Computed values

LDA predicts that Pb₃Si₂ (R-3m, no. 166) has a volume of 29.4 Å³ per atom.
GGA-PBEsol predicts that RePd₈ (I4/mmm, no. 139) has a bulk modulus of 224 GPa.
PET-MAD-S 1.6 (machine-learned potential) predicts that Na₅CuSbAs (R3m, no. 160) has an energy of formation of -0.47 eV per atom.
GGA-PBEsol gives Cs₄Na₂Li₂Te₃Se (Fmm2, no. 42) a volume of 35.2 Å³ per atom.
GGA-PBEsol predicts that PdPtTe₂ (Pmmm, no. 47) has a density of states within about 0.2 eV of the Fermi level of 0.167 states/eV per atom, a mean Fermi velocity of 5.365 10⁵ m/s, a shear modulus (Hill average) of 11.38 GPa, a Young's modulus (Hill average) of 32.62 GPa, a Poisson's ratio (Hill average) of 0.433 and a longitudinal speed of sound in a polycrystal of 3.308 km/s.
r2SCAN+rVV10 predicts that indium(II) telluride (P-6m2, no. 187) has a calculated band gap of 0.71 eV. Experiment gives InTe (I4/mcm) a band gap of 0.22 eV (polycrystal, optical absorption).
rev-vdW-DF2 predicts that Cu₂ZnPd (Fm-3m, no. 225) has a volume of 13.1 Å³ per atom.
HSE gives Ba₄Au₂CuAgAs₄ (Imm2, no. 44) a density of states within about 0.4 eV of the Fermi level of 0.035 states/eV per atom and an energy of mixing from Ba2AuCuAs2 and Ba2AuAgAs2 in the P-6m2 structure of -2.187 meV/atom.
HSEsol+SOC gives double perovskite tricalcium tungstate a lowest optical phonon at the zone centre (negative if imaginary) of 76.54 cm⁻¹.
r2SCAN+SOC predicts that Mg₂ScAu (P4mm, no. 99) (remark: doubtful) has a mean Fermi velocity of 5.887 10⁵ m/s.
SevenNet-l3i5 (machine-learned potential) gives Pb₂Sn₂ZnTe₅ (P3m1, no. 156) a volume of 33.8 Å³ per atom.
HSE06+BSE predicts that NaCl-type sodium bromide has a refractive index at 589 nm with excitons of 1.908. As measured, NaBr (Fm-3m) has a refractive index of 1.641 (NaCl type, at 589 nm, 291 K).
HSE12s gives V3Ag (Cmmm) (remark: doubtful: it relaxed to a cell whose proportions differ from the given one's by over 8%; without LO-TO splitting) a top optical phonon of 265 cm⁻¹.
r2SCAN0 gives antiperovskite Ca₃SnO (+0.75% (110) biaxial strain) a calculated smallest direct gap of 1.219 eV, an energy relative to the unstrained cell of 1.178 meV/atom and a mean in-plane stress, positive in tension of 1.116 GPa.
HSE predicts that TaNb3CN (Imm2) has a calculated band gap of 0.00 eV.
v2-sregTM predicts that Zn₂STe (R3m, no. 160) has a calculated band gap of 0.55 eV. When ZnS0.5Te0.5 (alloy) is measured, the band gap is 2.36 eV.
r2SCAN+D3(BJ) predicts that MgCu₂SiS₄ (I-42m, no. 121) (+1.5% (001) biaxial strain) has a static permittivity of 8.3.
B3LYP gives RbVI₃ (P6₃/mmc, no. 194) (same cell size and shape as CsVI₃) a largest spin moment on one atom of 2.834 μB. In experiments on unstrained RbVI3 (P63/mmc), the ordered moment is 1.4 μB (for V, extrapolated to 0 K).
GGA-PBEsol gives In₅As₃Sb₂ (I-4m2, no. 119) a bulk modulus of 50 GPa.
HSE predicts that V₃C₂ (R-3c, no. 167) has a volume of 9.9 Å³ per atom.
HSE gives Cd₄SSe₃ (Pm, no. 6) (remark: without LO-TO splitting) a top optical phonon of 260 cm⁻¹.
SevenNet-0 (machine-learned potential) predicts that MoRh₂ (P6₃/mmc, no. 194) has a bulk modulus of 253 GPa.
BLYP predicts that β-cristobalite AlPO4 (F-43m) (remark: without LO-TO splitting) has a top optical phonon of 1135 cm⁻¹.
r2SCAN+D3(BJ) gives HfSnTe₃S (P-1, no. 2) a volume of 30.8 Å³ per atom.